1. SnSi3Se8 (C2): MACE-MPA-0 (machine-learned potential) cell volume per atom 28.9 Å^3/atom
2. hexagonal Xe (xenon) (#194), biaxially strained by -3.6% in the (0001) plane: HISS calculated band gap 7.82 eV [observed: unstrained Xe (Fm-3m): band gap = 9.3 eV (6 K, Wannier fit to the exciton series in reflectivity)]
3. cubic InRhFeHf (#216), at the lattice parameters of HfFeRhAl: AM05 near-Fermi-level density of states (DOS, window half-width ≈ 0.2 eV) 0.176 states/eV per atom, average band velocity magnitude at EF 3.171 10⁵ m/s, highest spin magnetic moment among all atomic sites 0.000 Bohr magnetons
4. triclinic SnTeS4 (#2), biaxially strained by -0.5% in the (100) plane: SevenNet-l3i5+D3(BJ) (machine-learned potential) total energy per atom referenced to zero strain 0.227 meV per atom, half-trace of the in-plane stress tensor (compression negative) -0.319 GPa
5. tetragonal Ag4Mg2Sr (#139), +1% uniaxial deformation along [110]: DFT-PBEsol (remark: doubtful) near-Fermi-level density of states (DOS, window half-width ≈ 0.2 eV) 0.337 states/eV per atom
6. monoclinic Nb2Ag2SeS5 (#8): SevenNet-0 (machine-learned potential) formation energy per atom -0.57 eV per atom
7. Mn2FePtNi8 (Cm): PET-OMat-S (machine-learned potential) cell volume per atom 11.7 Å^3/atom
8. tetragonal CoTi5 (#123): PET-OMat-S (machine-learned potential) formation energy per atom -0.12 eV per atom
9. TiCo4Al3 (I4/mmm), at 9 GPa: PBEsol+SOC magnetic moment 0.07 μ_B/atom
10. tetragonal NiMnCo2Fe6 (#107), I4mm configuration, 71% heteroatomic pairs: PET-OMat-S (machine-learned potential) transverse sound velocity vt of the polycrystalline aggregate 2.883 km/s, Debye temperature from elastic wave velocities 427.3 K
11. trigonal ZrNb2SeTe5 (#156), biaxially strained by +2.4% in the (0001) plane: optB88-vdW calculated band gap 0.00 eV
12. monoclinic BaO6Br2 (#15): SevenNet-0 (machine-learned potential) (remark: doubtful: it relaxed to a cell whose proportions differ from the given one's by over 8%) VRH shear modulus G 11.19 GPa, Young's modulus (Voigt–Reuss–Hill average) 29.20 GPa, isotropic Poisson ratio (VRH) 0.304, polycrystalline longitudinal sound velocity 3.291 km/s, transverse sound velocity vt of the polycrystalline aggregate 1.745 km/s, Debye temperature from elastic wave velocities 214.9 K
13. Zr6FeCd5 (Immm): r²SCAN+SOC near-Fermi-level density of states (DOS, window half-width ≈ 0.4 eV) 0.694 states/eV per atom
14. Sc2ZrIn (P4/mmm): DFT-r2SCAN K0 76 GPa
15. tetragonal Ni7Fe6Pt (#123): PET-OMat-S (machine-learned potential) VRH shear modulus G 83.19 GPa, Young's modulus (Voigt–Reuss–Hill average) 216.9 GPa, single-crystal elastic constant C11 335.4 GPa, single-crystal elastic constant C12 58.51 GPa, single-crystal elastic constant C13 151.2 GPa, single-crystal elastic constant C33 267.6 GPa
16. trigonal PdCaPO6 (#149): HISS (remark: doubtful: the average over energy may be far from the value at the Fermi level itself, and can even change the other way) near-Fermi-level density of states (DOS, window half-width ≈ 0.2 eV) 0.459 states/eV per atom
17. orthorhombic Cd3SnSeTe3 (#38): DFT-HSE06 calculated minimum direct band gap 1.451 eV
18. monoclinic Cd5Mg2S5Se2 (#8): TPSS E_onset (α = 10 μm⁻¹) 3.003 eV, R(589 nm) 19.79 %, refractive index at 589 nm 2.582, imaginary refractive index (589 nm) 0.213, refractive index at 193 nm 2.090, imaginary refractive index (193 nm) 1.528
19. Cd2LaPt (Cmcm): PET-OMat-S (machine-learned potential) formation energy per atom -0.69 eV per atom
20. triclinic K2BaGeSSe3 (#1), at the lattice parameters of BaAg2GeSSe3: evGW0@r²SCAN calculated minimum direct band gap 3.215 eV
21. orthorhombic BiScO4 (#65), biaxially strained by +1% in the (010) plane: DFT-HSE06 (remark: doubtful: two programs disagree under PBEsol) imaginary refractive index (589 nm) 0.012, refractive index at 193 nm 2.173, imaginary refractive index (193 nm) 0.462
22. ZrV2Se6 (P-31m): rev-vdW-DF2 magnetic moment 0.23 μ_B/atom
23. trigonal BiInCsH (#156): DFT-PBEsol cell volume per atom 32.2 Å^3/atom
24. MgHg3SeTe3 (R3m): DFT-HSE06 calculated minimum direct band gap 0.455 eV